DFT results

cubic indium trifluoride (InF3) [No. 221] by vdW-DF2 -> volume 19.3 Å³ per atom; vs experiment: InF3 (R-3c): volume 15.19 Å³/atom (diffraction)
monoclinic TiTaMoSi6 [No. 3] by PET-MAD-S 1.6 (machine-learned potential) -> volume 13.7 Å³ per atom
orthorhombic TaW [No. 65], (100) plane strained biaxially by -3.6% by EAM (force field) -> volume 16.3 Å³ per atom
trigonal Si6CGe5 [No. 156], (0001) plane strained biaxially by -1.5% by PET-MAD-S 1.6 (machine-learned potential) -> volume 19.0 Å³ per atom